Simulation summary

When KSnO3 (P4mm) is calculated with r²SCAN (remark: doubtful), the DOS within ~0.4 eV of E_F is 0.742 states/eV per atom.
We ran rev-vdW-DF2 on neutral Va_Te (site 5 of 7) in GeBi2Sb2Te7 (P3m1) (36-atom cell) and found that its average displacement of first-nearest-neighbor atoms away from the defect site is -0.060 Å and its largest displacement magnitude among host-lattice atoms is 0.371 Å.
When Ti2N2O (Cc) is calculated with r²SCAN (remark: doubtful), the electron effective mass m* is 1.52 mₑ.
We ran GGA-PBE on monoclinic gallium(III) sulfide and found that its unit-cell parameter a is 11.44 Å, its unit-cell parameter b is 6.550 Å, its unit-cell parameter c is 7.126 Å, its density is 3.423 g cm⁻³, its mean nearest-neighbor separation is 2.271 Å and its β (conventional cell) is 121.1 degrees. Experimentally, it has a = 11.117 Å (monoclinic ordered metal-deficient zinc blende, Cc setting, powder XRD, on the paper's own axes) and a density of 3.65 g/cm³ (298 K).